Simulation summary

We ran r²SCAN on LuPtP in P-6m2 and found that its cell volume per atom is 18.2 Å³/atom. We ran BEEF-vdW on Al2In2PAs3 in C2/m and found that its E_f is -0.07 eV per atom. We ran GGA-PBEsol on gray antimony (Sb) (+1.12% shear strain between [1-100] and [0001]) (remark: without LO-TO splitting) and found that its highest-frequency Γ mode without LO–TO splitting is 140 1/cm. When Sb (R-3m) is measured, the highest zone-centre phonon is 150 cm⁻¹ (at room temperature, by Raman spectroscopy, on crystalline antimony of 99.999% purity). When CaGeN in P4/nmm (+2% uniaxial strain along [001]) is calculated with HISS, the cell volume per atom is 15.8 Å³/atom. When Y3Sc2In2N7 in I4/mmm is calculated with r2SCAN+D3(BJ), the E_f is -1.47 eV per atom. When Ti2Ru in P-3m1 is calculated with GGA-PBEsol, the density of electronic states g(E) within roughly 0.2 eV on either side of the Fermi level is 1.042 states/eV per atom, the spin polarisation of the electronic states near the Fermi level is -2.25 % and the maximum local spin moment is 0.743 μ_B. We ran HSE06 on MgCd2STe2 in P3m1 and found that its theoretical min. direct gap is 1.578 eV and its directionally averaged hole effective mass (harmonic mean) is 0.297 m0. We ran SevenNet-l3i5 (machine-learned potential) on TiCo2Pt in P4/mmm (-2.25% biaxial strain in the (001) plane) and found that its strain energy Es is 11.75 meV per atom and its mean biaxial stress (tension positive) is -6.878 GPa. When CrBiO4 in C2/c is calculated with r²SCAN, the E_f is -1.68 eV per atom. We ran EAM (force field) on χ-WCo3 (-2% uniaxial strain along [0001]) and found that its cell volume per atom is 12.0 Å³/atom. As measured, unstrained WCo3 (P63/mmc) has a volume of 11.69 Å³/atom (diffraction). When RuNi2Ge3 in P4/mmm is calculated with r²SCAN, the density of electronic states g(E) within roughly 0.4 eV on either side of the Fermi level is 0.386 states/eV per atom and the highest zone-center phonon frequency of the computed cell is 237.2 1/cm. When HfZrSe2Te2 in P3m1 is calculated with r2SCAN+rVV10, the lowest zone-center optical phonon frequency (negative if imaginary) is 21.87 1/cm. We ran LDA on YCoZnAl2 in I4mm and found that its density of electronic states g(E) within roughly 0.2 eV on either side of the Fermi level is 0.764 states/eV per atom. When ScPtSn in F-43m is calculated with r²SCAN, the E_f is -1.12 eV per atom. We ran MS1 on alpha-Sn and found that its cell volume per atom is 35.2 Å³/atom. As measured, Sn (Fd-3m) has a volume of 34.19 Å³/atom (diffraction). When BrCl in Cmcm (+1% biaxial strain in the (100) plane) is calculated with TASK, the theoretical min. direct gap is 2.531 eV.